First-principles data

Sc₂VPO₈ [I4̄m2, #119], at p = 3 GPa by DFT-HSE06 -> volume 10.9 Å³ per atom
MgCu2SiSSe3 [Cm], -1.6% biaxial strain in the (001) plane by DFT-HSE06 -> longest Cu–neighbour distance in the first coordination sphere 2.440 Å, out-of-plane strain ε⊥ for the (001) orientation 2.048 %
Co₄Ag₃Al [Cm, #8], FM by DFT (LDA) -> electronic DOS in a window of about ±0.2 eV centered on the Fermi energy 1.097 states/eV per atom, spin polarization near EF -62.37 %, largest atomic spin magnetic moment 1.597 Bohr magnetons
RhGa [P2₁3, #198], ε_biax = -1% in the (001) plane by optPBE-vdW -> volume 14.4 Å³ per atom [measured: unstrained RhGa (Pm-3m): volume = 13.55 Å³/atom (diffraction)]
Pt₂CuAl [P2/m, #10], uniaxially strained by +1% along [001] by EAM (force field) (remark: doubtful: it relaxed to a cell whose proportions differ from the given one's by over 8%) -> energy relative to the unstrained structure 0.771 meV per atom, uniaxial stress σ (positive in tension) 1.774 GPa
ScNbInC [P3̄m1, #164] by DFT-PBEsol -> bulk elastic modulus 123 GPa
Y₄Cu₂ZnGa [R3̄m, #166] by HSEsol -> volume 21.6 Å³ per atom
CTe2 [P42/mnm] by SCAN+rVV10 -> volume 35.5 Å³ per atom
Ag₂Cr₂TiSe₆ [P3̄1m, #162] by rMS-RPBEl -> largest atomic spin magnetic moment 3.011 Bohr magnetons
sulfur [P2₁/c, #14], at p = 4 GPa by r2SCAN+D3(BJ) (remark: doubtful) -> unit cell dimension b 7.388 Å [measured: S (P21/c): a = 9.68, b = 7.641, c = 9.409 Å (163 K, X-ray structure analysis, on the paper's own axes)]
simple hexagonal silicon [P6/mmm, #191], relaxed from Cmcm by DFT-r2SCAN -> ρ 3.120 g/cm³, mean NN distance 2.467 Å, a 2.645 Å, c lattice constant 2.467 Å, shortest Si nearest-neighbor distance 2.467 Å [measured: Si (diamond cubic, Fd-3m): density = 2329 kg/m³ (298 K)]
SrInN [P4/nmm, #129] by r2SCAN+rVV10 -> ρ 5.806 g/cm³, mean NN distance 2.229 Å, a 3.866 Å, c lattice constant 8.283 Å, mean Sr-site bond distance (CN = 5) 2.701 Å
Ba2UCuO6 [I4/mmm] by r2SCAN+SOC -> largest atomic spin magnetic moment 0.617 Bohr magnetons, largest orbital moment magnitude on any atom 0.111 Bohr magnetons
Sc₂Pd₄ZnIn [R3̄m, #166], (112̄0) plane strained biaxially by +1.5%, remaining dimensions unchanged by DFT-r2SCAN -> mean NN distance 2.748 Å, d_min(Zn–first shell) 2.726 Å, longest Zn–neighbour distance in the first coordination sphere 2.822 Å
ZrMn₂ Laves phase, NSP calculation by DFT-PBEsol -> a 4.855 Å, c lattice constant 8.071 Å, ρ 8.108 g/cm³, mean NN distance 2.552 Å [measured: ZrMn2 (MgZn2 type (C14), P63/mmc): a = 5.03, c = 8.22 Å]
TiHg [P4/nmm, #129] by optB86b-vdW -> magnetic moment 0.17 μB/atom
LaCuGe [P6̄m2, #187], ε_biax = -0.75% in the (0001) plane by MACE-MPA-0 (machine-learned potential) -> volume 22.4 Å³ per atom
matlockite-type bismuth oxybromide by HSE06+D3 -> computed energy band gap 3.19 eV [measured: band gap = 2.63 eV (undoped, solvothermal microspheres)]
HfZr2Pt4Bi4 [I-42m] by HSEsol -> computed energy band gap 0.57 eV
Ga5Al3As8 [R3m], -1% uniaxial strain along [11-20] by PET-MAD-S 1.6 (machine-learned potential) -> volume 22.7 Å³ per atom
Al₆N₃As₂Bi [Cm, #8] by PET-MAD-S 1.6 (machine-learned potential) -> bulk elastic modulus 84 GPa
niobium diboride [R3̄m, #166] by DFT-r2SCAN -> volume 9.9 Å³ per atom
BiAsSe₂Te [R3̄m, #166], in the unit cell of BiSbSe₂Te by HSE06+D3 -> mean NN distance 2.822 Å, mean As-site bond distance (CN = 6) 2.850 Å
lanthanum antimonide [P4/mmm, #123] by DFT-HSE06 (remark: doubtful: it relaxed to a cell whose proportions differ from the given one's by over 8%) -> enthalpy of formation -1.20 eV atom⁻¹ [measured: LaSb (NaCl type, Fm-3m): formation enthalpy = -70.8 kcal/mol]